## F2S3SnSr2 in Pnma, No. 62, single point on the r2SCAN geometry
PBE0 results
theoretical bandgap energy: 3.92 eV
experimental value: F2S3SnSr2 (orthorhombic): band gap 3.06 eV

## orthorhombic Se2Si
revPBE results
remark: it relaxed far from the starting structure
cell volume per atom: 57.5 A^3/atom
experimental value: volume 28.28 Å³/atom (diffraction)